GW (G0W0 from r2SCAN) predicts that Li₃VS₄ (P4̄3m) (start: r²SCAN) has a theoretical bandgap energy of 4.09 eV.

r2SCAN predicts that Na₂FeGeS₄ (I4̄2m) has a theoretical bandgap energy of 0.41 eV.

Experiment gives Ag3PS4 (Pmn21) an optical gap of 2.43 eV (at room temperature, by diffuse reflectance). r2SCAN+rVV10 predicts that Ag₃PS₄ (Pmn2₁) has a theoretical bandgap energy of 1.59 eV.

HSE06 gives SrHgSbH (P3m1) a theoretical bandgap energy of 0.80 eV.

PBE predicts that NaMgMn₂Te₄ (I4̄) has a theoretical bandgap energy of 0.00 eV.

PBE predicts that Ca₆La₃C (R3̄m) has a theoretical bandgap energy of 0.00 eV.

an optimally tuned hybrid with spin-orbit coupling predicts that RuPSe (P2₁/c) has a theoretical bandgap energy of 1.54 eV.

r2SCAN+rVV10 gives CsTbSiS₄ (P2₁2₁2₁) (remark: 4f levels left out) a theoretical bandgap energy of 3.23 eV.